When CuCo7 in No. 123 is calculated with SevenNet-l3i5 (machine-learned potential), the elastic tensor component C44 is 119.5 GPa. When ordered MgSe0.5S0.5 in No. 115 is calculated with PET-MAD-S 1.6+D3(BJ) (machine-learned potential), the elastic tensor component C44 is 27.66 GPa, the Voigt-Reuss-Hill Poisson ratio ν_VRH is 0.342, the polycrystalline longitudinal sound velocity is 5.343 km s⁻¹, the transverse sound velocity v_t of the polycrystalline aggregate is 2.616 km s⁻¹ and the Θ_D (elastic) is 302.9 K. We ran PET-OMat-S (machine-learned potential) on Ta6PtPd in No. 123 and found that its elastic tensor component C44 is 63.15 GPa. When HfTiN2 in R3m is calculated with PET-MAD-S 1.6 (machine-learned potential), the elastic tensor component C44 is 72.34 GPa, the Voigt-Reuss-Hill Poisson ratio ν_VRH is 0.320, the polycrystalline longitudinal sound velocity is 6.040 km s⁻¹, the transverse sound velocity v_t of the polycrystalline aggregate is 3.111 km s⁻¹ and the Θ_D (elastic) is 437.6 K. We ran MACE-MPA-0 (machine-learned potential) on ZrCrN2 in No. 166 and found that its elastic tensor component C44 is 117.4 GPa, its Voigt-Reuss-Hill Poisson ratio ν_VRH is 0.297, its polycrystalline longitudinal sound velocity is 7.242 km s⁻¹, its transverse sound velocity v_t of the polycrystalline aggregate is 3.894 km s⁻¹ and its Θ_D (elastic) is 594.6 K. When PdPt4Ni3 in No. 99 is calculated with PET-OMat-S (machine-learned potential), the elastic tensor component C44 is 96.87 GPa, the Voigt-Reuss-Hill Poisson ratio ν_VRH is 0.346, the polycrystalline longitudinal sound velocity is 4.417 km s⁻¹, the transverse sound velocity v_t of the polycrystalline aggregate is 2.142 km s⁻¹ and the Θ_D (elastic) is 298.3 K. We ran PBEsol on AgPb in No. 221 and found that its elastic tensor component C44 is 15.32 GPa and its Voigt-Reuss-Hill Poisson ratio ν_VRH is 0.441. When HfW3Mo2N6 in P-3m1 is calculated with MACE-MPA-0 (machine-learned potential), the elastic tensor component C44 is 183.3 GPa. We ran r²SCAN on D022 MoAl3 and found that its elastic tensor component C44 is 99.83 GPa. We ran SevenNet-l3i5+D3(BJ) (machine-learned potential) on Cu2InGaO4 in P-3m1 and found that its elastic tensor component C44 is 24.75 GPa, its Voigt-Reuss-Hill Poisson ratio ν_VRH is 0.364, its polycrystalline longitudinal sound velocity is 5.750 km s⁻¹, its transverse sound velocity v_t of the polycrystalline aggregate is 2.657 km s⁻¹ and its Θ_D (elastic) is 384.5 K. When wurtzite indium(III) arsenide is calculated with CHGNet 0.3.0 (machine-learned potential), the elastic tensor component C44 is 3.75 GPa, the Voigt-Reuss-Hill Poisson ratio ν_VRH is 0.425, the estimated Vickers hardness (empirical correlation) is 0.781 GPa, the polycrystalline longitudinal sound velocity is 2.735 km s⁻¹, the transverse sound velocity v_t of the polycrystalline aggregate is 0.988 km s⁻¹ and the Θ_D (elastic) is 107.8 K. In experiments on InAs (F-43m), the Poisson's ratio is 0.282 (isotropic average of measured elastic constants), the longitudinal speed of sound is 4.2 km/s and the transverse speed of sound is 2.35 km/s. In experiments on InAs (sphalerite, F-43m), the Debye temperature is 249 K. In experiments on InAs (zinc blende, F-43m), the microindentation hardness is 330 kgf/mm² (20 g load, PMT-3 microhardness tester). We ran MACE-MPA-0 (machine-learned potential) on 2H-CuInO2 in P63/mmc and found that its elastic tensor component C44 is 16.28 GPa, its Voigt-Reuss-Hill Poisson ratio ν_VRH is 0.366, its polycrystalline longitudinal sound velocity is 5.002 km s⁻¹, its transverse sound velocity v_t of the polycrystalline aggregate is 2.299 km s⁻¹ and its Θ_D (elastic) is 317.0 K. When SnGe7 in P3m1 is calculated with PBEsol, the elastic tensor component C44 is 33.85 GPa. When CuHgO2 in No. 156 is calculated with PBEsol, the elastic tensor component C44 is -2.46 GPa. We ran PBE on LiIrIn2 in No. 225 and found that its elastic tensor component C44 is 67.78 GPa, its Voigt-Reuss-Hill Poisson ratio ν_VRH is 0.332, its polycrystalline longitudinal sound velocity is 3.905 km s⁻¹, its transverse sound velocity v_t of the polycrystalline aggregate is 1.957 km s⁻¹ and its Θ_D (elastic) is 251.9 K. When RuMn3Se8 in No. 148 is calculated with PET-OMat-S (machine-learned potential), the elastic tensor component C44 is 136.7 GPa.